DFT-HSE06 predicts that GaAsO3 (space group P-1) has a calculated electronic band gap of 4.90 eV. DFT-r2SCAN predicts that Pd3Ag2Au4 (space group P31m) has an average volume per atom of 16.6 Å³ per atom. r2SCAN+rVV10 predicts that NaLiMg4Al10Te20 (space group I-4) has a shear modulus G of 15 GPa and a Young's modulus of elasticity of 38 GPa. r2SCAN+rVV10 gives the (001) surface of (H3O)3Cd3(HCl)3I6ClF2 (space group Cm) a surface energy γ of 0.06 J/m². DFT-HSE06 predicts that NaTi7V7O24(SO4) (space group P1) has a formation energy per atom of -2.76 eV/atom. r2SCAN+U predicts that the (100) facet of zircon-type CaCrO4 (on: anion) has an anion-site hydrogen adsorption energy ΔE_ads of -0.59 eV. DFT-PBEsol predicts that the (10-14) facet of LiNbO3-type MgTiO3 (remark: may be polar) has a surface energy γ of 2.43 J/m². In experiments on GdTaO4 (P2/c), the volume is 12.61 Å³/atom (diffraction). DFT-HSE06 predicts that M'-GdTaO4 has an average volume per atom of 12.7 Å³ per atom. DFT-r2SCAN gives Zr3TeO8 (space group Pc) a mass density of 5.93 g/cm3 and a cohesion energy of 6.52 eV/atom. As measured, FeAs2 (Pnnm) has a density of 7.472 g/cm³ (loellingite, calculated from X-ray cell). r2SCAN+rVV10 gives FeAs2 (space group Pnnm) a mass density of 7.57 g/cm3, a cohesion energy of 3.86 eV/atom and an electronic density of states at the Fermi level N(EF) of 0.057 per eV per atom. r2SCAN+U predicts that K2Cu4O(SO4)4 (space group P-421c) has a maximum local magnetic moment of 0.73 μ_B, a Js of 0.00 T and a ferromagnetic stabilization energy relative to the lowest competing magnetic order of -12 meV per magnetic atom. DFT-r2SCAN gives interstitial H in Ru3IrSi4 (space group R3) a single-atom hydrogen binding energy in the host of -0.95 eV, a relaxation volume of one H interstitial of 3.4 Å3 and a change in total cell magnetisation on addition of one hydrogen atom of 1.1 μ_B.